crystal, symmetry, case, observed, method, remark, result
Ag1 La5 S8, No. 82, "neutral vacancy on the S sublattice (VS) (site 1 of 2), 28-atom cell, from the pure elements", -, SCAN+rVV10, doubtful: it includes the strain energy of another functional's geometry, formation energy E_f 3.21 eV
Al10 Cu1 Mo1, No. 2, "neutral B interstitial defect (B(i)), 36-atom cell, from the pure elements", -, DFT-r2SCAN, -, formation energy E_f 1.01 eV
Pd5PtCu4, P2/m, -, -, PET-OMat-S (machine-learned potential), -, volume 14.1 Å^3/atom
Au4 Ni1 Zn3, No. 123, "(110) face, 8.8 Å film", -, DFT-PBEsol, doubtful, DOS near E_F (about ±0.2 eV) 0.397 states/eV per atom
Cu2 P2 Sn1, No. 164, "(10-11) face, 11.8 Å film", -, DFT-HSE06, -, WF 4.60 eV
Co3 Fe2 Ni2 Pt1, No. 65, -, -, r²SCAN+rVV10, -, magnetic moment per atom 1.65 Bohr magnetons per atom
As2 Ni3 Sb2, No. 14, "(010) face, 15.9 Å film", -, HISS, doubtful: it includes the strain energy of another functional's geometry, surface formation energy 0.83 J/m^2
Gd2Ti2O7, Fd-3m, "Sc substituting for Ti, 1 in 8", -, DFT-PBEsol, -, ΔE_sub 1.45 eV
SnGe7Se3Te5, Pm, "neutral Ge-on-Se antisite (site 1 of 3), 32-atom cell", -, DFT-PBEsol, -, calculated gap between the highest occupied and lowest unoccupied levels 0.000 eV
Ni1 Rh2 S4, No. 141, "Co atom occupying a Ni lattice site (CoNi), 1 in 4", -, DFT-r2SCAN, -, DOS near E_F (about ±0.4 eV) 0.593 states/eV per atom
LaB2C, R-3m, "neutral La vacancy (3-fold site), 48-atom cell, from the pure elements", -, TM, doubtful: it includes the strain energy of another functional's geometry, formation energy E_f 5.45 eV
Cu1 Se1 Y2, No. 11, "neutral vacancy on the Y sublattice (VY) (7-fold site), 32-atom cell, from the pure elements", -, AM05, doubtful: it includes the strain energy of another functional's geometry, formation energy E_f 3.37 eV
Cu2 Ni1 Ti5, No. 139, -, -, DFT-HSE06, -, volume 14.7 Å^3/atom
IrSn3Pb, Aem2, -, -, PET-MAD-S 1.6 (machine-learned potential), -, VRH shear modulus G 30.72 GPa; Young's modulus (Voigt–Reuss–Hill average) 77.82 GPa; maximum zone-centre phonon frequency ω_max of the modelled cell 151.4 cm-1; alloy formation enthalpy from the P4/nbm parent compounds IrSn4 and IrPb4 18.01 meV/atom; polycrystalline Poisson's ratio ν (Hill average) 0.267; longitudinal sound velocity v_l (polycrystalline) 3.051 km s⁻¹
As2 Ca2 Cd1, No. 36, -, band gap = 1.0 eV (UV/vis absorption), HSEsol, -, calculated electronic band gap 1.51 eV
Pb2 Se3 Tl2, No. 12, -, -, DFT-r2SCAN, -, volume 31.8 Å^3/atom
Hf1 O5 W1, No. 9, "Ta atom occupying a W lattice site (TaW), 1 in 4", -, DFT-r2SCAN, -, lattice parameter a 13.01 Å; length of lattice vector b 4.902 Å; length of lattice vector c 5.594 Å; average distance from the dopant site to its 6 nearest neighbors 2.015 Å; relative change in mean atomic volume 0.011 %
Fe1 Hf1 Ir1 Ti1, No. 216, -, -, MACE-MPA-0 (machine-learned potential), -, volume 15.5 Å^3/atom
Al1 N2 Ti1, No. 156, -, -, mBEEF, -, DOS near E_F (about ±0.4 eV) 0.422 states/eV per atom
H1 S1 Sc1, No. 187, "(11-20) face, 5.2 Å film", -, HSE03, -, EA 3.54 eV
BiSeBr, -, "S substituting for Se in a sheet, 1 in 12", -, vdW-DF3-opt1, doubtful, VBM depth below vacuum 6.44 eV
Cd4 S3 Se1, No. 31, "Pb atom occupying a Cd lattice site (PbCd) (site 1 of 3), 1 in 16", -, DFT-r2SCAN, -, ΔE_sub 0.87 eV
Al2 Ge1 N4 Zn1, No. 121, "B atom occupying a Ge lattice site (BGe), 1 in 5", -, DFT-PBEsol, -, net spin magnetization integrated over the cell 1 Bohr magnetons; max. atomic spin moment m_s 0.096 Bohr magnetons
Fe2 Ni1 Pt1, No. 119, "(100) face, 7.3 Å film", -, HSEsol, doubtful: it includes the strain energy of another functional's geometry, surface formation energy 2.25 J/m^2